First-principles data

When ZrVCu2Pb4 (No. 99) is calculated with SOGGA, the net magnetic moment μ is 0.29 μB per atom.
When MgSe2 (No. 194) is calculated with DFT (r2SCAN) (remark: doubtful: it includes the strain energy of another functional's geometry), the enthalpy of formation is -0.36 eV/atom.
We ran SevenNet-0 (machine-learned potential) on WMo3N4 (C2/m) and found that its enthalpy of formation is -0.42 eV/atom.
We ran PET-OMat-S (machine-learned potential) on Cu4TeSeS6 (No. 1) and found that its B_0 is 51 GPa.
When Sc2CrNi9 (No. 123) is calculated with PET-OMat-S (machine-learned potential), the enthalpy of formation is -0.27 eV/atom.
When IrPd2AgO6 (No. 146) is calculated with DFT (r2SCAN), the mean atomic volume is 11.8 Å³ per atom.
We ran DFT-PBEsol on FePt3Pd8 (No. 10) and found that its average Pd-site bond length (12 nearest neighbors) is 2.737 Å.
We ran rev-vdW-DF2 on HfZrTi2C2N2 (No. 12) and found that its D(E) averaged from about 0.4 eV below to about 0.4 eV above E_F is 0.330 states/eV per atom.
When chromium selenide bromide (No. 12) (parallel (FM) spin order) is calculated with rVV10, the net magnetic moment μ is 1.00 μB per atom.
We ran hybrid DFT (HSE06) on KNa2AgO2 (No. 139) and found that its calculated minimum direct energy gap is 3.609 eV.
We ran DFT-PBEsol on Pt2Al3 (No. 164) (under uniaxial strain of -2.4% in the [0001] direction) and found that its mean atomic volume is 15.7 Å³ per atom.
When NiCo2Ge2 (No. 127) (external pressure of 10 GPa) is calculated with LAK, the D(E) averaged from about 0.2 eV below to about 0.2 eV above E_F is 0.637 states/eV per atom.
When Bi2AlS4I (No. 12) (+2% (001) biaxial strain, out-of-plane dimension fixed) is calculated with DFT (r2SCAN), the threshold energy for strong absorption (10 per micrometer) is 2.579 eV, the R at 589 nm is 30.75 %, the index of refraction n for 589 nm light is 3.488, the extinction coefficient at 589 nm is 0.081, the index of refraction n for 193 nm light is 1.406 and the extinction coefficient at 193 nm is 1.296.
When CsScMnCl6 (No. 149) is calculated with hybrid DFT (HSE06), the mean atomic volume is 32.8 Å³ per atom.
We ran TM on ψ-Au3In2 ((10-10) in-plane biaxial strain of +1.6%) and found that its D(E) averaged from about 0.2 eV below to about 0.2 eV above E_F is 0.284 states/eV per atom.
When magnesium scandium selenide (No. 82) is calculated with DFT (LDA), the calculated minimum direct energy gap is 2.296 eV. Experiment gives MgSc2Se4 (Fd-3m) a band gap of 2.3 eV (powder, optical absorption).